Calculated properties

intermetallic V2Sn (space group #139), (100) in-plane biaxial strain of +2%
functional: LDA
volume: 15.3 Å³/atom

RuRh2In3 (space group P4/mmm)
functional: HISS
density of states within about 0.4 eV of the Fermi level: 0.205 states/eV per atom

MgZnTe2 (magnesium zinc telluride) (space group #26), (100) in-plane biaxial strain of +2.4%, no out-of-plane cell relaxation
functional: r2SCAN+D3(BJ)-ATM
mean electronic relative permittivity: 6.180
long-wavelength refractive index (mean over directions): 2.486

TaNb7 (space group P4/mmm), on the lattice of TaW7
functional: PBEsol
density of states within about 0.2 eV of the Fermi level: 1.332 states/eV per atom

NaVCl3 (sodium vanadium chloride) (space group #194)
functional: PBEsol
remark: not the ground state; doubtful: it relaxed to a cell whose proportions differ from the given one's by over 8%
volume: 22.2 Å³/atom

TiW5Sb2 (titanium tungsten antimonide) (space group #115)
functional: MACE-MPA-0 (machine-learned potential)
lowest optical phonon at the zone centre (negative if imaginary): 58.07 cm⁻¹

stannite-type Cu2CdSnTe4, uniaxial [001] strain of +1.6%
functional: r²SCAN
remark: without LO-TO splitting
highest zone-center phonon: 186 cm-1
experiment: unstrained Cu2CdSnTe4 (I-42m): highest zone-centre phonon 196 cm⁻¹ (powder, Raman)

V3Nb3Ir2 (space group R32)
functional: PBEsol
resistivity from phonons at 300 K (in the basal plane): 37.15 μΩ cm
resistivity from phonons at 300 K (along c): 36.27 μΩ cm
electron-phonon coupling constant λ: 0.497
electrons' mean free path at 300 K: 3.906 nm